{"compound": "orthorhombic Ga3AlRh4Y2", "space_group": "Amm2, No. 38", "method": "LDA", "remark": "doubtful: it includes the strain energy of another functional's geometry", "formation enthalpy [eV/atom]": -0.83}
{"compound": "CuAg2O", "space_group": "C2/m", "method": "PBEsol", "bulk modulus K [GPa]": 127}
{"compound": "orthorhombic MoW2Nb3", "space_group": "Amm2, No. 38", "method": "r2SCAN+D3(BJ)", "average DOS within approximately ±0.2 eV of the Fermi level [states/eV per atom]": 0.622}
{"compound": "monoclinic BiAuSr2O6", "space_group": "C2/m, No. 12", "system": "biaxially strained by +0.8% in the (010) plane", "method": "PBEsol", "theoretical band gap [eV]": 1.34}
{"compound": "CsKAgAs", "space_group": "Ama2", "method": "r2SCAN+SOC", "electron effective mass m* [m₀]": 0.29}
{"compound": "cubic Ca4TeO3", "space_group": "Pm-3m, No. 221", "method": "HSE06", "hole conductivity effective mass (directional harmonic mean) [m₀]": 0.476}
{"compound": "monoclinic Au3Pt", "space_group": "C2/m, No. 12", "system": "biaxially strained by +2.4% in the (001) plane", "method": "SevenNet-l3i5 (machine-learned potential)", "average volume per atom [Å³ per atom]": 17.6}
{"compound": "tetragonal WGe2", "space_group": "I4/mmm, No. 139", "system": "biaxially strained by +2% in the (001) plane", "method": "PBEsol", "remark": "without LO-TO splitting", "ω_max(Γ) [cm-1]": 269}
{"compound": "monoclinic ZnAuPd", "space_group": "Cm, No. 8", "system": "biaxially strained by -1.5% in the (001) plane", "method": "PET-OMat-S (machine-learned potential)", "strain energy Es [meV per atom]": 3.934, "average in-plane stress (σxx + σyy)/2 (tensile > 0) [GPa]": -2.625}
{"compound": "cubic AlNiPtMg", "space_group": "F-43m, No. 216", "method": "PBEsol", "formation enthalpy [eV/atom]": -0.68}
{"compound": "Pb5SSe2Te2", "space_group": "R3m", "method": "PBEsol", "bulk modulus K [GPa]": 51}
{"compound": "PdIn", "space_group": "Pm-3m", "system": "+1% biaxial strain in the (111) plane", "method": "WC", "average volume per atom [Å³ per atom]": 17.3}
{"compound": "rhombohedral Ga3RuCaLi", "space_group": "R3m, No. 160", "method": "r²SCAN", "average volume per atom [Å³ per atom]": 17.5}
{"compound": "monoclinic In2BiSbTe6", "space_group": "Cm, No. 8", "method": "r2SCAN+D3(BJ)", "remark": "without LO-TO splitting", "ω_max(Γ) [cm-1]": 169}
{"compound": "trigonal Pt2ZrS5Se", "space_group": "P3m1, No. 156", "method": "HSE06+D3(BJ)", "theoretical band gap [eV]": 0.32}
{"compound": "tetragonal HgBaAsH", "space_group": "P4/nmm, No. 129", "system": "biaxially strained by -1.5% in the (001) plane", "method": "PBEsol", "theoretical band gap [eV]": 0.00}
{"compound": "Sc4N2SbTe", "space_group": "P-6m2", "method": "LDA", "remark": "doubtful: it includes the strain energy of another functional's geometry", "formation enthalpy [eV/atom]": -1.58}
{"compound": "tetragonal ordered AlP0.75As0.25", "space_group": "P-4m2, No. 115", "system": "+0.8% strain applied along the [100] axis", "method": "PET-OMat-S (machine-learned potential)", "average volume per atom [Å³ per atom]": 21.6}
{"compound": "triclinic Sn2PbZnP3Sb", "space_group": "P1, No. 1", "method": "GAM", "theoretical band gap [eV]": 0.16}
{"compound": "As4S5", "space_group": "P21/m", "system": "at 2 GPa", "method": "PET-MAD-S 1.6+D3(BJ) (machine-learned potential)", "lowest zone-center optical phonon frequency (negative if imaginary) [cm-1]": 31.09}
{"compound": "CaO", "system": "biaxially strained by -2% in the (111) plane", "method": "PBEsol", "remark": "without LO-TO splitting", "ω_max(Γ) [cm-1]": 299, "measured": "unstrained CaO (Fm-3m): highest zone-centre phonon 295 cm⁻¹ (infrared dielectric response)"}
{"compound": "triclinic AlInLi2SeS3", "space_group": "P1, No. 1", "system": "+1.6% equibiaxial strain in (001), other strain components zero", "method": "PET-MAD-S 1.6 (machine-learned potential)", "lowest zone-center optical phonon frequency (negative if imaginary) [cm-1]": 92.38}
{"compound": "tetragonal TaTe4", "space_group": "P4/mcc, No. 124", "method": "PBEsol", "remark": "doubtful: differences from other cells or methods may come from unequal k-meshes, smearings or other settings", "average linear thermal expansion coefficient at 300 K [×10⁻⁶ K⁻¹]": 12.19, "linear thermal expansivity normal to the c-axis at 300 K [×10⁻⁶ K⁻¹]": 19.32, "linear thermal expansion coefficient parallel to the c axis at 300 K [×10⁻⁶ K⁻¹]": -2.079, "overall Grueneisen parameter (T = 300 K)": 0.991}
{"compound": "cubic TaTi3N", "space_group": "Pm-3m, No. 221", "method": "SevenNet-0 (machine-learned potential)", "GH [GPa]": 43.37, "E_Hill [GPa]": 116.9, "elastic tensor component C11 [GPa]": 172.8, "elastic tensor component C12 [GPa]": 105.7, "elastic tensor component C44 [GPa]": 51.53, "Voigt-Reuss-Hill Poisson ratio ν_VRH": 0.348}